Q: What does r2SCAN give for rhombohedral WRb₂CsO₃F₃ (R3, #146)?
A: The elastic stiffness coefficient c44 is 18.09 GPa, the highest Γ-point phonon frequency of the simulation cell is 918.9 cm⁻¹, the energy of mixing ΔE_mix (reference states: Rb₃WO₃F₃ and Cs₃WO₃F₃, both in space group R3) is -8.808 meV per atom, the Hill-averaged Poisson ratio is 0.327, the isotropic aggregate V_P is 3.297 km s⁻¹ and the aggregate shear-wave velocity V_S is 1.673 km s⁻¹.

Q: What does LDA give for tetragonal PdPt₂Fe (P4/mmm, #123) (remark: not the ground state)?
A: The magnetization M is 0.84 Bohr magnetons per atom.

Q: What does PET-OMAD-S (machine-learned potential) give for cubic ReO3 (Pm-3m) (at 6 GPa) (remark: without LO-TO splitting)?
A: The top zone-centre optical mode is 758 cm⁻¹.

Task: estimate the SevenNet-0 (machine-learned potential) result for Li2RhO2F (P-3m1) (remark: without LO-TO splitting).
Answer: top zone-centre optical mode 434 cm⁻¹

Task: estimate the revTPSS result for tetragonal AuNiTi₂ (P4mm, #99).
Answer: near-Fermi-level density of states (DOS, window half-width ≈ 0.2 eV) 0.753 states/eV per atom and ⟨v_F⟩ 2.878 10⁵ m/s

Task: estimate the MACE-MPA-0 (machine-learned potential) result for W2MnCo3Ga2 (I4mm).
Answer: bulk modulus K 197 GPa

Q: What does r2SCAN+rVV10 give for cubic CrC (Fm-3m, #225)?
A: The magnetization M is 0.93 Bohr magnetons per atom.

Q: What does PET-OMAD-S+D3(BJ) (machine-learned potential) give for trigonal AlGaSeS (P3m1, #156) ((0001) plane strained biaxially by -3%, remaining dimensions unchanged)?
A: The strain-induced change in total energy is 17.59 meV per atom and the ⟨σ_∥⟩ (tension positive) is -4.670 GPa.

Q: What does PET-OMAD-S (machine-learned potential) give for tetragonal AlAgCd₂Te₄ (I-42m, #121)?
A: The isotropic shear modulus μ (Hill approximation) is 15.89 GPa, the VRH Young's modulus is 42.59 GPa, the elastic stiffness coefficient c11 is 58.24 GPa, the elastic stiffness coefficient c12 is 37.55 GPa, the elastic stiffness coefficient c13 is 37.71 GPa and the elastic stiffness coefficient c33 is 56.20 GPa.

Task: estimate the AM05 result for monoclinic Ba₄SbAs₃O₁₄ (C2/m, #12) (remark: doubtful: it includes the strain energy of another functional's geometry).
Answer: energy of mixing ΔE_mix (reference states: Ba₂Sb₂O₇ and Ba₂As₂O₇, both in space group Imma) -12.80 meV per atom

Task: estimate the r2SCAN+D3(BJ) result for trigonal Hf₄Se₄Te₃S (P3m1, #156).
Answer: highest Γ-point phonon frequency of the simulation cell 284.6 cm⁻¹ and energy of mixing ΔE_mix (reference states: HfSeTe and HfSeS, both in space group P3m1) 5.036 meV per atom

Task: estimate the PBEsol result for tetragonal GaZn₂La₃ (P4/mmm, #123).
Answer: calculated band gap 0.00 eV

Q: What does PBEsol give for orthorhombic Rb₃KCl₄F₄ (Amm2, #38) (+1.8% shear, axes [001] and [100]) (remark: without LO-TO splitting)?
A: The top zone-centre optical mode is 427 cm⁻¹.

Task: estimate the MACE-MPA-0 (machine-learned potential) result for Sn6STe5 (C2/m).
Answer: bulk modulus K 39 GPa

Experiment gives unstrained Cu2O (Pn-3m) a volume of 12.96 Å³/atom (diffraction).
Task: estimate the rigid-ion Morse (force field) result for cubic Cu₂O (Pn-3m, #224) ((110) biaxial strain, ε = +2%).
Answer: average volume per atom 13.1 Å3/atom

Task: estimate the PBE0+SOC result for tetragonal Al₂GeS (I-42d, #122) ((110) biaxial strain, ε = -1%).
Answer: calculated band gap 2.38 eV